Simulation summary

Within r2SCAN+rVV10, C<sub>10</sub>H<sub>6</sub>CaN<sub>4</sub>O<sub>4</sub> [I4<sub>1</sub>/amd] (remark: without LO-TO splitting) is found to have a highest Γ-point phonon frequency of 3194 1/cm.
SrNb2V2O11 [Cm] was studied in r2SCAN meta-GGA (remark: has imaginary modes; without LO-TO splitting), where its highest Γ-point phonon frequency equals 1011 1/cm.
Within r2SCAN+rVV10, lanthanum monoxide (LaO) [Fddd] (remark: without LO-TO splitting) is found to have a highest Γ-point phonon frequency of 498 1/cm.
GeV4Se4S4 [F-43m] was studied in r2SCAN meta-GGA (remark: has imaginary modes; without LO-TO splitting), where its highest Γ-point phonon frequency equals 311 1/cm.
Within r2SCAN meta-GGA, marcasite-type sodium superoxide (remark: without LO-TO splitting) is found to have a highest Γ-point phonon frequency of 1232 1/cm. In the lab, it shows a highest zone-centre phonon of 1161 cm⁻¹ (Raman).
Within r2SCAN+U, Ba<sub>4</sub>Fe<sub>2</sub>WMoO<sub>12</sub> [C2] (remark: without LO-TO splitting) is found to have a highest Γ-point phonon frequency of 804 1/cm.
Within r2SCAN+rVV10, C5H12CuIN2S [P-1] (remark: without LO-TO splitting) is found to have a highest Γ-point phonon frequency of 3158 1/cm.
alpha-divanadium carbide was studied in r2SCAN meta-GGA (remark: without LO-TO splitting), where its highest Γ-point phonon frequency equals 742 1/cm.